[PBEsol+SOC] orthorhombic Cu₆NiPt₅ [Immm], (001) surface, 5.7 Å film: magnetization M = 0.1 μ_B/atom
[rSCAN] tetragonal FeK₂O₄Tl [I4̄] (remark: not the ground state): magnetization M = 0.6 μ_B/atom
[HSE06] tetragonal CdCoOS [P4/nmm]: magnetization M = 0.7 μ_B/atom
[PBEsol] monoclinic Cu₅Ni₆Pt₃ [Cm]: magnetization M = 0.2 μ_B/atom
[r2SCAN] monoclinic Co₅Pd₂ [C2/m], (100) surface, 8.4 Å film: magnetization M = 1.5 μ_B/atom
[LDA] tetragonal Al₂InS₈Sr₂V [P4̄2m]: magnetization M = 0.1 μ_B/atom
[r2SCAN] tetragonal HoMn₂Si₂ [I4/mmm]: magnetization M = 1.7 μ_B/atom [expt.: saturation moment per atom 1.33 μB (ThCr2Si2 type, powder, 4.2 K, at 20 kOe, Faraday method)]
[r2SCAN] tetragonal NpS₂ [P4/nmm], (001) surface, 7.5 Å film: magnetization M = 1.3 μ_B/atom
[optB88-vdW] monoclinic Fe₃Ni₂PdPt₃ [Cm]: magnetization M = 1.3 μ_B/atom
[PBEsol+SOC] hexagonal IrNpSn [P6̄2m]: magnetization M = 1.0 μ_B/atom
[LDA] tetragonal FeNiPd [I4mm]: magnetization M = 1.2 μ_B/atom
[HSE06] orthorhombic FeAl (iron monoaluminide) [Imma], (001) surface, 8.2 Å film (remark: doubtful: the cells may be in different spin or electronic states, so their differences needn't come from the stated change): magnetization M = 1.4 μ_B/atom
[HSE06] tetragonal MnRhZr₂ [P4/mmm], (110) surface, 6.8 Å film: magnetization M = 0.5 μ_B/atom
[v2-sregTM] monoclinic Mn₂S₆Sn [C2/m]: magnetization M = 0.7 μ_B/atom
[r2SCAN+D3(BJ)-ATM] rhombohedral F₂TlV [R3̄m], (112̄0) surface, 9.8 Å film: magnetization M = 0.8 μ_B/atom
[PBEsol] HNiOCl [R3m]: magnetization M = 0.5 μ_B/atom
[HISS] tetragonal EuC₂ (europium dicarbide) [I4/mmm]: magnetization M = 2.3 μ_B/atom [expt.: EuC2 (C2/c): saturation moment per atom 2.233 μB (ceramic, 2.5 K, vibrating sample magnetometry up to 14 T)]
[HSE06] PuRu2Si2 [I4/mmm], (100) surface, 4.1 Å film: magnetization M = 0.9 μ_B/atom
[MS-B86bl] tetragonal Pd₂VZn [P4/mmm], (110) surface, 7.7 Å film: magnetization M = 0.5 μ_B/atom
[HSE06] CoGaSc₂, (110)-oriented slab, about 9 Å thick, with Ru for the outermost Ga: magnetization M = 0.3 μ_B/atom
[HSE06] trigonal O₆Rh₂Sr [P3̄1m]: magnetization M = 0.4 μ_B/atom
[PBEsol] hexagonal AuGdSn [P6₃mc]: magnetization M = 2.3 μ_B/atom
[PBEsol] tetragonal EuGe₃Ni [I4mm], (100) surface, 8.6 Å film: magnetization M = 1.3 μ_B/atom
[LDA] cubic Cs₂F₆NaTi [Fm3̄m], (110) surface, 12.3 Å film: magnetization M = 0.1 μ_B/atom
[HSE06] AlNi₂Pt₆, (001)-oriented slab, about 8 Å thick (on the ordered crystal's own axes), with Pd for the outermost Pt: magnetization M = 0.4 μ_B/atom
[PBEsol] Cr₂MnO₈Ta, (010)-oriented slab, about 10 Å thick (on the ordered crystal's own axes), with S for the outermost O (remark: doubtful: the cells may differ in a second way, such as a distortion that only some of them made, so their differences needn't come from the stated change): magnetization M = 0.8 μ_B/atom
[LAK] cubic Be₆Mn₈O₂₄SSeSi₆ [P23] (remark: not the ground state): magnetization M = 0.9 μ_B/atom
[r2SCAN] trigonal Fe₃La₂ [P3̄m1]: magnetization M = 1.0 μ_B/atom
[HSE12s] monoclinic Al₂CeIn₆Pd₂ [C2/m]: magnetization M = 0.1 μ_B/atom
[PBEsol] tetragonal FeNi₅Pd₂ [I4/mmm], (100) surface, 7.3 Å film: magnetization M = 0.9 μ_B/atom
[r2SCAN] tetragonal As₂CuHo [P4/nmm]: magnetization M = 1.0 μ_B/atom
[r2SCAN] tetragonal AuBr₆Cs₂Mn [I4/mmm], (100) surface, 7.7 Å film: magnetization M = 0.4 μ_B/atom